Calculated properties

1. Zr2Ti4GeAs2 in Amm2, +1% biaxial strain in the (001) plane: r²SCAN energy relative to the unstrained cell 2.310 meV/atom, mean in-plane stress, positive in tension 2.177 GPa
2. ScYCs2S4 in P-3m1: HSE06 calculated smallest direct gap 3.628 eV, shear modulus (Hill average) 27.75 GPa, Young's modulus (Hill average) 69.39 GPa, elastic constant C11 84.39 GPa, elastic constant C12 28.43 GPa, elastic constant C13 24.11 GPa
3. W2VSnS8 in Imm2: BEEF-vdW density of states within about 0.4 eV of the Fermi level 0.244 states/eV per atom, spin polarisation near the Fermi level 32.10 %, largest spin moment on one atom 1.131 μB
4. Mo2NbTe6 in C2/m: r2SCAN+rVV10 calculated band gap 0.00 eV
5. ZnAu6La2 in P-3m1: vdW-DF3-opt2 formation energy -0.64 eV/atom
6. VTlBa2O6 in R-3: PET-OMAD-S (machine-learned potential) lowest optical phonon at the zone centre (negative if imaginary) 32.32 cm⁻¹
7. NiCuCs2Cl6 in P-3m1: HSE12s largest spin moment on one atom 1.730 μB
8. In2Ag3Cu3 in R-3m, +3% biaxial strain in the (10-10) plane, other dimensions held: PET-OMat-S (machine-learned potential) energy relative to the unstrained cell 17.05 meV/atom, mean in-plane stress, positive in tension 4.927 GPa
9. Cu3KRb2Sb2 in R-3m: r²SCAN electron effective mass 0.46 m_e
10. SnZnGePAs in P1: PBEsol density of states within about 0.2 eV of the Fermi level 0.044 states/eV per atom
11. GaCo6Mn5 in Cmmm: r²SCAN bulk modulus 201 GPa
12. Ca4Sr2SeTe5 in C2/m, -2% uniaxial strain along [010]: PET-OMat-S (machine-learned potential) energy relative to the unstrained cell 2.181 meV/atom, uniaxial stress, positive in tension -1.057 GPa
13. WCaS4 in I4_1/a: mBJ hole mass (harmonic mean over directions) 1.470 m_e
14. C3S8 in P-1, at 1 GPa: MACE-MPA-0+D3(BJ) (machine-learned potential) (remark: without LO-TO splitting) highest zone-center phonon 1403 cm-1
15. ZrHf2Sr2O8 in C2/m: GW (G0W0@r2SCAN) calculated smallest direct gap 6.496 eV
16. orthorhombic WP: r²SCAN longest distance from W to its first shell of neighbours 2.555 Å
17. Cd6HgS7 in R3m: GAM (remark: doubtful: it includes the strain energy of another functional's geometry) formation energy -0.46 eV/atom
18. Ga3Co4Mn in P4/mmm: PET-OMat-S (machine-learned potential) volume 11.9 Å³/atom
19. Gd2BiO2 in I4/mmm, +2% biaxial strain in the (001) plane: HSE12s density of states within about 0.2 eV of the Fermi level 0.114 states/eV per atom, spin polarisation near the Fermi level -1.98 %, largest spin moment on one atom 6.961 μB, energy relative to the unstrained cell 9.329 meV/atom, mean in-plane stress, positive in tension 3.431 GPa
20. TaPtGe in P21/m: PBEsol density of states within about 0.2 eV of the Fermi level 0.372 states/eV per atom, shear modulus (Hill average) 76.06 GPa, Young's modulus (Hill average) 202.5 GPa, Poisson's ratio (Hill average) 0.331, longitudinal speed of sound in a polycrystal 4.393 km/s, transverse speed of sound in a polycrystal 2.209 km/s
21. V2NbSb in Cmcm: PET-MAD-S 1.6 (machine-learned potential) lowest optical phonon at the zone centre (negative if imaginary) -43.10 cm⁻¹
22. MgGeP2 in Amm2: PBEsol volume 22.3 Å³/atom
23. CoTaSi in F-43m: LDA formation energy -0.74 eV/atom
24. Ga4InP3Sb2 in Imm2, +1.6% uniaxial strain along [001]: HSE06 calculated band gap 0.69 eV
25. Si in Ia-3: GFN1-xTB (tight binding) volume 20.2 Å³/atom [experimental value: volume = 18.26 Å³/atom (diffraction)]
26. C12H10Br2ZnN2O4 in P-1, on the lattice of C12H10Cl2ZnN2O4: rVV10 electron effective mass 2.81 m_e
27. Ni3Pt5Co2 in C2/m: PET-OMat-S (machine-learned potential) volume 13.4 Å³/atom
28. Pd3NbGe2 in P6_3/mmc: SOGGA formation energy -0.44 eV/atom
29. CoCu3In2 in Cm: HSEsol density of states within about 0.4 eV of the Fermi level 0.267 states/eV per atom, spin polarisation near the Fermi level -15.87 %, largest spin moment on one atom 1.814 μB
30. C10H7F2N3O in P-1, at 0.5 GPa: PBEsol+D3 (remark: doubtful) hole mass (harmonic mean over directions) 3.422 m_e
31. BiNiPbF in P4/nmm, +0.75% uniaxial strain along [001]: PBEsol volume 20.0 Å³/atom
32. Ta2MoOs in Fm-3m: MACE-MPA-0 (machine-learned potential) volume 16.4 Å³/atom